DFT results

* trigonal WMoN2 [P3m1]: RPBE theoretical band gap 0.00 eV
* trigonal Li2Ba2Mg2O5 [P-3m1]: HSE06@PBE theoretical band gap 3.28 eV
* tetragonal lanthanum copper oxyselenide [P4/nmm], +3% isotropic strain within the (001) plane: HSE03 theoretical band gap 2.41 eV [lab value: unstrained LaCuOSe (ZrCuSiAs type, P4/nmm): band gap 2.8 eV]
* cubic zirconia [Fm-3m]: optB88-vdW theoretical band gap 3.26 eV [lab value: band gap 5.8 eV (cubic fluorite, indirect)]
* tetragonal ZrGeTe [P4/nmm], constrained to the ZrSnTe lattice: PBE+SOC theoretical band gap 0.00 eV [lab value: unstrained ZrGeTe (tetragonal ZrSiS-type (PbFCl-type), P4/nmm): band gap 0 eV (metallic, no gap)]
* 2H-copper gallium oxide, +1% isotropic strain within the (11-20) plane: WC theoretical band gap 1.02 eV [lab value: unstrained CuGaO2 (delafossite): optical gap 3.6 eV (direct absorption edge)]
* trigonal Pt2Pd3Ge2Si3 [P3m1]: DFT-r2SCAN theoretical band gap 0.00 eV
* monoclinic In3AlGa2S3Se3 [Cm]: DFT (LDA) theoretical band gap 0.67 eV
* orthorhombic HfGeTi2S8 [Pmm2]: DFT-PBE theoretical band gap 0.19 eV
* TaNbMo2Co12 [P-6m2], -0.5% biaxial strain in the (0001) plane: DFT-PBE theoretical band gap 0.00 eV
* In2SeS, sheet: PBE+D3(BJ) theoretical band gap 1.74 eV
* BiSb3Te6, 2D sheet: DFT-HSE06 theoretical band gap 1.08 eV